DFT results

- ordered Hf2Te0.25Se0.25S0.5 in Imm2: r²SCAN cell volume per atom 21 Å³ per atom
- Ti2F3I3 in Amm2: r2SCAN+D3(BJ) cell volume per atom 27 Å³ per atom
- CaPbTeS in P4/mmm: PBEsol cell volume per atom 29 Å³ per atom
- Cu8In in I4/mmm: PET-OMat-S (machine-learned potential) cell volume per atom 13 Å³ per atom
- Cr4AlTe8 in F-43m: MACE-MPA-0 (machine-learned potential) cell volume per atom 28 Å³ per atom
- ytterbium nickel borocarbide in I4/mmm: MACE-MPA-0 (machine-learned potential) cell volume per atom 11 Å³ per atom
- MnFeCoNi in P3m1: MEAM (force field) cell volume per atom 12 Å³ per atom
- SrBiO3 in R3: MACE-MPA-0+D3(BJ) (machine-learned potential) cell volume per atom 17 Å³ per atom [expt.: SrBiO3 (P21/c): volume = 15.38 Å³/atom (diffraction)]
- CaAuGa in Imm2: r²SCAN cell volume per atom 21 Å³ per atom [expt.: CaAuGa (Pnma): volume = 21.31 Å³/atom (diffraction)]
- ScRuIn in P-62m: r²SCAN cell volume per atom 19 Å³ per atom
- Ca3Mg4Sc in P4/mmm: PET-OMAD-S (machine-learned potential) cell volume per atom 28 Å³ per atom
- SrCo2N2 in I4/mcm: MACE-MPA-0 (machine-learned potential) cell volume per atom 15 Å³ per atom
- ordered Hf1.5Zr0.5Ni2GaSb in C2: r²SCAN cell volume per atom 18 Å³ per atom
- Ti6C3O2 in C2/m: r²SCAN cell volume per atom 11 Å³ per atom
- Ag3Cu7 in Pmmm: PET-OMAD-S (machine-learned potential) cell volume per atom 13 Å³ per atom
- K4Li3AgSe4 in I-42m: PET-MAD-S 1.6 (machine-learned potential) cell volume per atom 25 Å³ per atom
- TaW2B6 in R-3m: MS-PBEl cell volume per atom 9 Å³ per atom
- Bi2Sb3GaTe9 in Cm: r2SCAN+D4 cell volume per atom 33 Å³ per atom
- ordered In0.25Al0.75P0.5As0.5 in Cm: PBEsol cell volume per atom 23 Å³ per atom
- Co3IrGa4 in Pmmm: r²SCAN cell volume per atom 12 Å³ per atom
- CdZn2Te3 in Imm2: r²SCAN cell volume per atom 31 Å³ per atom
- gold(III) phosphate in C2/c: N12 (remark: doubtful: it relaxed to a cell whose proportions differ from the given one's by over 8%) cell volume per atom 15 Å³ per atom
- ordered Ta0.5Nb0.5PtSi in Pmn21: PET-OMat-S (machine-learned potential) cell volume per atom 15 Å³ per atom
- TaNi2AlGe2 in I4mm: HSE06 cell volume per atom 14 Å³ per atom
- VCoAs in Pnma: PBEsol cell volume per atom 12 Å³ per atom
- YIrSi in Pnma: PET-OMat-S (machine-learned potential) cell volume per atom 18 Å³ per atom
- cesium tetrabromogallate in Pnma: HSE06 cell volume per atom 41 Å³ per atom
- SnNi2S3 in P-3m1: SevenNet-l3i5 (machine-learned potential) cell volume per atom 18 Å³ per atom
- Sr3Au2In7 in C2/m: PBEsol cell volume per atom 26 Å³ per atom
- YbNi2Sn in Pm-3m: PBEsol cell volume per atom 16 Å³ per atom [expt.: YbNi2Sn (Fm-3m): volume = 16.04 Å³/atom (diffraction)]
- BiSbGeO5 in Cm: MACE-MPA-0+D3(BJ) (machine-learned potential) cell volume per atom 15 Å³ per atom
- Ba2GeO2Te2 in P21/m: r²SCAN cell volume per atom 27 Å³ per atom